Simulation summary

- Cl4FNp (I4/m): HSE06 hybrid DFT calculated bandgap energy 2.75 eV
- Cr2O9P2Zn (Pnma): r2SCAN+U calculated bandgap energy 2.35 eV
- RbFe(HPO3)2 (P63mc): HSE06 hybrid DFT calculated bandgap energy 3.74 eV
- Cu2Ga5Sr (Immm): r2SCAN meta-GGA calculated bandgap energy 0.00 eV
- K3Na3ZnF8 (R-3m): HSE06 hybrid DFT calculated bandgap energy 7.16 eV
- Pt2AuIn (I4/mmm): HSE06 hybrid DFT calculated bandgap energy 0.00 eV
- CrO4Zn (Cmcm): HSE06 hybrid DFT calculated bandgap energy 3.38 eV
- Fr2I6LiSm (Fm-3m): HSE06 hybrid DFT (remark: 4f levels left out) calculated bandgap energy 3.93 eV
- CrAu5 (Cm): r2SCAN meta-GGA calculated bandgap energy 0.00 eV
- ilmenite-type NaNbO3 (R-3): HSE06 hybrid DFT calculated bandgap energy 5.66 eV [experiment: NaNbO3 (Pbcm): band gap = 3.4 eV (approximate typical value)]
- RbC6HO4Cl2·2H2O (P2_1/c): HSE06 hybrid DFT calculated bandgap energy 2.01 eV
- LiSr2Te4Y (P2/m): HSE06 hybrid DFT calculated bandgap energy 1.53 eV
- GeNbPt (P-62m): r2SCAN meta-GGA calculated bandgap energy 0.00 eV [experiment: GeNbPt (Pnma): band gap = 0 eV (metallic, no gap)]
- AcAsHLi (P4/nmm): r2SCAN meta-GGA calculated bandgap energy 0.85 eV
- O5Sc4 (I4/m): HSE06 hybrid DFT calculated bandgap energy 0.00 eV
- ZnTiN2 (Pna21): HSE06 hybrid DFT calculated bandgap energy 3.54 eV
- Er3Ga5O12 (Ia-3d): HSE06 hybrid DFT (remark: 4f levels left out) calculated bandgap energy 5.32 eV
- AlFe8TaZr2 (R3m): HSE06 hybrid DFT calculated bandgap energy 0.00 eV
- AsAuSb2 (Pmm2): HSE06 hybrid DFT calculated bandgap energy 0.00 eV
- Ga4GeSb2Te (I-42m): GW (G0W0@r2SCAN) calculated bandgap energy 0.92 eV
- Br8Pb3Sr (R-3m): HSE06 hybrid DFT calculated bandgap energy 3.66 eV
- AuHoO3 (P2_1/m): HSE06 hybrid DFT (remark: 4f levels left out) calculated bandgap energy 2.60 eV
- Ge7N10Sr (Pc): HSE06 hybrid DFT calculated bandgap energy 3.71 eV
- CaO6Sr2Ta (C2/m): HSE06 hybrid DFT calculated bandgap energy 0.10 eV